Computed values

At the r²SCAN level, AlAsO4 (I41md) (remark: without LO-TO splitting) shows a highest optical phonon frequency at Γ of 875 1/cm.
At the rVV10 level, Zr4SSe7 (P3m1, #156) (remark: without LO-TO splitting) shows a highest optical phonon frequency at Γ of 296 1/cm.
At the optPBE-vdW level, the Ta-Ni-Al compound TaNi3Al2 (P4/mmm, #123) (remark: without LO-TO splitting) shows a highest optical phonon frequency at Γ of 323 1/cm.
At the r²SCAN level, Zn4SSe3 (R3m, #160) (remark: without LO-TO splitting) shows a highest optical phonon frequency at Γ of 315 1/cm.
At the HISS level, Mg2Sn2P3As (C2, #5) (+0.75% (001) biaxial strain) (remark: without LO-TO splitting) shows a highest optical phonon frequency at Γ of 366 1/cm.
According to PET-OMat-S+D3(BJ) (machine-learned potential), stannite Cu2CdGeSe4 (I-42m) (+0.8% uniaxial strain along [100]) (remark: without LO-TO splitting) has a highest optical phonon frequency at Γ of 266 1/cm. In experiments on unstrained Cu2CdGeSe4 (Pmn21), the highest zone-centre phonon is 277 cm⁻¹ (powder, 295 K, micro-Raman).
According to GGA-PBEsol, Heusler CrFe2Ga (Fm-3m) (remark: without LO-TO splitting) has a highest optical phonon frequency at Γ of 291 1/cm.
At the GGA-PBEsol level, Ti6Nb4CoPd (I4/mmm) (remark: without LO-TO splitting) shows a highest optical phonon frequency at Γ of 272 1/cm.
At the r²SCAN level, the Rh-Pt compound RhPt3 (P4/mmm, #123) (remark: without LO-TO splitting) shows a highest optical phonon frequency at Γ of 205 1/cm.
According to rVV10, LiSO3F (C2/m, #12) (+1.5% (001) biaxial strain) (remark: without LO-TO splitting) has a highest optical phonon frequency at Γ of 1261 1/cm.
At the r²SCAN level, GaAl3N4 (gallium aluminum nitride) (R3m, #160) (under an applied pressure of 4 GPa) (remark: without LO-TO splitting) shows a highest optical phonon frequency at Γ of 862 1/cm.
According to PBEsol+D3(BJ), LaCuO2 (lanthanum copper oxide) (P6_3/mmc, #194) (remark: without LO-TO splitting) has a highest optical phonon frequency at Γ of 724 1/cm. Measurements on LaCuO2 (3-layer polytype, R-3m) find a highest zone-centre phonon of 652 cm⁻¹ (powder, Raman).
According to PET-OMAD-S (machine-learned potential), the Pt-Rh compound PtRh3 (Cmmm, #65) (remark: without LO-TO splitting) has a highest optical phonon frequency at Γ of 237 1/cm.
At the GGA-PBEsol level, AlGa2SbO7 (Cm) (remark: without LO-TO splitting) shows a highest optical phonon frequency at Γ of 906 1/cm.
At the DFT-LDA level, SbAsO4 (I4_1/a, #88) (remark: without LO-TO splitting) shows a highest optical phonon frequency at Γ of 726 1/cm.
According to r²SCAN, CGe2Si5 (P3m1) (remark: without LO-TO splitting) has a highest optical phonon frequency at Γ of 636 1/cm.
At the GGA-PBEsol level, the Pd-Ni-Au-Sn compound PdNiAuSn (I-4m2, #119) (remark: without LO-TO splitting) shows a highest optical phonon frequency at Γ of 194 1/cm.
At the r²SCAN level, ScInSe2 (scandium indium selenide) (P6_3/mmc, #194) (in the ScInS2 lattice) (remark: without LO-TO splitting) shows a highest optical phonon frequency at Γ of 324 1/cm.
At the GGA-PBEsol level, Lu2Zn2AsSbO2 (P4mm, #99) (remark: without LO-TO splitting) shows a highest optical phonon frequency at Γ of 501 1/cm.
According to GGA-PBEsol, Rh2NiZn4 (I4/mmm) (remark: without LO-TO splitting) has a highest optical phonon frequency at Γ of 301 1/cm.
According to MACE-MPA-0 (machine-learned potential), CrMn2Ni (Fm-3m) (remark: without LO-TO splitting) has a highest optical phonon frequency at Γ of 230 1/cm.
According to MACE-MPA-0 (machine-learned potential), PdNiO2 (palladium nickel oxide) (R-3m, #166) (-0.5% (0001) biaxial strain) (remark: without LO-TO splitting) has a highest optical phonon frequency at Γ of 515 1/cm.
According to PET-OMAD-S (machine-learned potential), InGaTe (indium gallium telluride) (P3m1, #156) (uniaxial [0001] strain of -1%) (remark: without LO-TO splitting) has a highest optical phonon frequency at Γ of 134 1/cm.
According to PET-MAD-S 1.6 (machine-learned potential), Ba2Cd2Au4ZnCu (C222, #21) (remark: without LO-TO splitting) has a highest optical phonon frequency at Γ of 144 1/cm.
At the GGA-PBEsol level, MgZn3O4 (R-3m) (at 2 GPa) (remark: without LO-TO splitting) shows a highest optical phonon frequency at Γ of 585 1/cm.
At the MACE-MPA-0 (machine-learned potential) level, the Au-Zn-Ga compound Au3ZnGa2 (P4/mmm, #123) (remark: without LO-TO splitting) shows a highest optical phonon frequency at Γ of 145 1/cm.
At the HSE level, ZnPbGeO4 (Pmc2_1, #26) (remark: without LO-TO splitting) shows a highest optical phonon frequency at Γ of 564 1/cm.
According to MACE-MPA-0 (machine-learned potential), SrGaTlS4 (strontium gallium thallium sulfide) (P4/nbm, #125) (remark: without LO-TO splitting) has a highest optical phonon frequency at Γ of 334 1/cm.
According to PET-MAD-S 1.6 (machine-learned potential), T′-La2CuO4 (I4/mmm, #139) (+1% (110) biaxial strain) (remark: without LO-TO splitting) has a highest optical phonon frequency at Γ of 478 1/cm. Measurements on unstrained La2CuO4 (Cmce) find a highest zone-centre phonon of 684 cm⁻¹ (10 K, infrared reflectance with Kramers-Kronig analysis).
At the PET-OMat-S (machine-learned potential) level, CdPtNiZn (I-4m2) (remark: without LO-TO splitting) shows a highest optical phonon frequency at Γ of 198 1/cm.
According to r²SCAN, BeHgZn2S4 (beryllium mercury zinc sulfide) (R3m, #160) (uniaxial [1-100] strain of +0.75%) (remark: without LO-TO splitting) has a highest optical phonon frequency at Γ of 597 1/cm.
According to GGA-PBEsol, InGa3As3N (Pm) (+3.6% uniaxial strain along [001]) (remark: without LO-TO splitting) has a highest optical phonon frequency at Γ of 542 1/cm.